{"formula": "wurtzite InN", "case": "(11-20)-oriented surface, d_slab = 9.0 Å", "xc": "r2SCAN+D3(BJ)", "ionization potential [eV]": 5.5}
{"formula": "Sb4SeTe5", "sg": "C2/m, monoclinic", "case": "(010)-oriented surface, d_slab = 8.5 Å", "xc": "DFT-PBE", "ionization potential [eV]": 4.9}
{"formula": "Mg2Zn2STe3", "sg": "Cm, monoclinic", "case": "(010)-oriented surface, d_slab = 6.4 Å", "xc": "DFT-PBE", "ionization potential [eV]": 5.5}
{"formula": "α-GeS", "case": "sheet, 2 layers thick", "experiment": "GeS (orthorhombic (GeS-type, Pnma)): ionisation energy = 5.7 eV (photoemission)", "xc": "optB86b-vdW", "ionization potential [eV]": 5.1}
{"formula": "WSSe", "sg": "P3m1", "case": "sheet, 1 layer", "xc": "HSE06@PBE", "remark": "doubtful", "ionization potential [eV]": 6.0}
{"formula": "GeBi2Te4", "sg": "R-3m, rhombohedral", "case": "sheet, 1 ML", "xc": "DFT (LDA)", "ionization potential [eV]": 5.4}
{"formula": "ScSbSe2Te", "sg": "R3m, rhombohedral", "case": "sheet, 1 ML", "xc": "DFT-PBE", "remark": "doubtful", "ionization potential [eV]": 4.8}
{"formula": "chalcopyrite AgGaSe2", "sg": "I-42d, tetragonal", "case": "(110)-oriented surface, d_slab = 6.3 Å", "xc": "DFT (LDA)", "ionization potential [eV]": 6.0}
{"formula": "Ga2PAs", "sg": "C2/m, monoclinic", "case": "(100)-oriented surface, d_slab = 13.1 Å", "xc": "DFT-PBE", "ionization potential [eV]": 4.5}
{"formula": "CuPt-type InGaP2", "case": "(11-20)-oriented surface, d_slab = 6.0 Å", "xc": "HSE06@PBE", "ionization potential [eV]": 5.7}
{"formula": "MgCdCl4", "sg": "C2/m, monoclinic", "case": "sheet, 2 layers thick", "xc": "DFT-r2SCAN", "ionization potential [eV]": 8.3}
{"formula": "CdZn2Te3", "sg": "P3m1, trigonal", "case": "(11-20)-oriented surface, d_slab = 8.7 Å", "xc": "PBE+D3", "ionization potential [eV]": 5.1}
{"formula": "Ga2TeS", "case": "sheet", "xc": "WC", "ionization potential [eV]": 5.5}
{"formula": "In6As5Sb", "sg": "Cm, monoclinic", "case": "(010)-oriented surface, d_slab = 6.5 Å", "xc": "DFT-PBEsol", "ionization potential [eV]": 4.7}
{"formula": "ZnCl2", "sg": "R-3m", "case": "sheet, 2 layers", "xc": "HSE06@PBE", "ionization potential [eV]": 8.8}
{"formula": "Bi3SbTe6", "sg": "Cm, monoclinic", "case": "sheet, 2 layers thick", "xc": "r2SCAN+rVV10", "remark": "doubtful", "ionization potential [eV]": 5.1}